compound	space group	theory	result	experiment
tetragonal BiSrO<sub>2</sub>Cl	I4mm	HSE06 hybrid DFT	calculated lowest direct bandgap 3.56 eV	BiSrO2Cl (Cmcm): band gap 3.5 eV (powder)
monoclinic Mo<sub>2</sub>CuO<sub>7</sub>	P2<sub>1</sub>	r2SCAN meta-GGA	calculated lowest direct bandgap 0.77 eV	-
tetragonal ZnMgO<sub>2</sub>	I4<sub>1</sub>/amd	HSE06 hybrid DFT	calculated lowest direct bandgap 4.89 eV	ZnMgO2 (alloy, P63mc): band gap 4.5 eV (film)
monoclinic HgCH<sub>4</sub>	P2<sub>1</sub>/m	HSE06 hybrid DFT	calculated lowest direct bandgap 3.95 eV	-
tetragonal GaCsO<sub>2</sub>	I-42d	HSE06 hybrid DFT	calculated lowest direct bandgap 4.95 eV	-
cubic SnBa<sub>2</sub>	Fm-3m	HSE06 hybrid DFT	calculated lowest direct bandgap 0.53 eV	-
CsKSe	P4/nmm	HSE06 hybrid DFT	calculated lowest direct bandgap 2.84 eV; density 3.17 g/cm³; energy relative to competing phases 21 meV per atom	-
rhombohedral BaPbF<sub>6</sub> (barium hexafluoroplumbate(IV))	R-3	HSE06 hybrid DFT	calculated lowest direct bandgap 5.51 eV	-
K4CoO2F3	P4/nmm	r2SCAN meta-GGA	calculated lowest direct bandgap 1.52 eV	-
cubic AgSbSe<sub>2</sub> (silver antimony diselenide)	Fd-3m	HSE06 hybrid DFT	calculated lowest direct bandgap 1.33 eV	-
monoclinic Ag<sub>2</sub>LiSbS<sub>3</sub>	Cc	HSE06 hybrid DFT	calculated lowest direct bandgap 2.62 eV	-
manganochromite (manganese(II) chromite)	-	r2SCAN+U	calculated lowest direct bandgap 2.93 eV	band gap 2.5 eV (single crystal, 10 K, optical conductivity onset from reflectivity)